Computed values

According to PBEsol, Cd4BeS5 (#119) has an energy of formation of -0.65 eV/atom. According to vdW-DF2, Ag2Sn2SiGeSe8 (#5) has a density of states within about 0.4 eV of the Fermi level of 0.364 states/eV per atom. At the optB86b-vdW level, Ti2Mn2VFeAl2 (#115) (remark: doubtful: it includes the strain energy of another functional's geometry) shows an energy of formation of -0.21 eV/atom. According to PBEsol+DMFT, IrCoZn2 (P4/mmm) has a computed band gap of 0.00 eV. According to r²SCAN, CdCrSi4O10 (#130) has an energy of formation of -2.66 eV/atom. At the GW (G₀W₀@PBE) level, Ge7Si (#115) (-2.4% biaxial strain parallel to (001)) shows a computed smallest direct gap of 1.004 eV. At the r2SCAN+D3(BJ) level, CuAuAl2Te4 (I-4) (at 2 GPa) shows a computed band gap of 1.46 eV. According to PBEsol, Ta2Au9Ni (#123) has a volume of 16.7 Å³/atom. At the HSE12 level, Cs2NaLi2Br5 (P1) (+3% uniaxial strain along [100]) shows a computed band gap of 5.76 eV. According to GW (G₀W₀@HSE06), Hf3ZrO8 (#38) (+2% biaxial strain parallel to (001)) has a computed smallest direct gap of 6.260 eV. At the PBEsol level, LuCu2O4 (#88) ([001] axis strained uniaxially by +1%) shows a density of states within about 0.4 eV of the Fermi level of 0.405 states/eV per atom, a spin polarisation near the Fermi level of 27.25 %, a largest spin moment on one atom of 0.223 μB, an energy relative to the unstrained cell of 0.982 meV/atom and a uniaxial stress, positive in tension of 3.076 GPa. According to r2SCAN+D3(BJ), C5H11NO5 (#9) (under 2 GPa) has a volume of 7.4 Å³/atom. In the lab, C5H11NO5 (Cc) at ambient pressure shows a volume of 8.36 Å³/atom (122 K, diffraction). According to HSE06, SrAuO2 (#12) ([010] axis strained uniaxially by -1%) has a volume of 15.8 Å³/atom. According to r2SCAN+D3(BJ), C6H8N2O2 (P21/c) (-1.2% biaxial strain in the (001) plane) has a volume of 8.4 Å³/atom. As measured, unstrained C6H8N2O2 (P21/c) has a volume of 9.13 Å³/atom (100 K, diffraction). According to r²SCAN, KUCuS3 (Cmcm) has a net moment of 0.33 μB/atom. According to r²SCAN, Os2As2TeSe (P-1) has a volume of 19.1 Å³/atom. At the r²SCAN level, LaYbSe2S (#36) (+2.25% strain along [010], no Poisson relaxation) shows a mean electron mass of 0.56 m_e. According to SevenNet-l3i5 (machine-learned potential), BaIrAlO6 (#163) has a transverse speed of sound in a polycrystal of 2.464 km/s and an elastic Debye temperature of 335.0 K. According to HSEsol, Zn3Hg5Se4Te4 (Cm) (P1 order with 50% unlike pairs) (remark: doubtful: it includes the strain energy of another functional's geometry) has an energy relative to the Cm order with 58% unlike pairs of 3.717 meV/atom. At the GW (G₀W₀@r2SCAN) level, GeI3 (#148) (+3% biaxial strain parallel to (10-10)) shows a computed smallest direct gap of 4.173 eV. According to r²SCAN, AlBiTe (#62) has a volume of 33.1 Å³/atom. At the r²SCAN level, Cu2ZnGeSe4 (Pmn21) (+1.6% biaxial strain in the (100) plane) shows a volume of 22.2 Å³/atom. In experiments on unstrained Cu2ZnGeSe4 (I-42m), the volume is 21.73 Å³/atom (diffraction). According to BEEF-vdW, WCo3 (#166) (using the NbCo3 cell parameters) has a density of states within about 0.4 eV of the Fermi level of 0.838 states/eV per atom, a spin polarisation near the Fermi level of -11.90 % and a largest spin moment on one atom of 0.474 μB. According to LDA, FeTi2Ga2 (#127) has a computed band gap of 0.00 eV.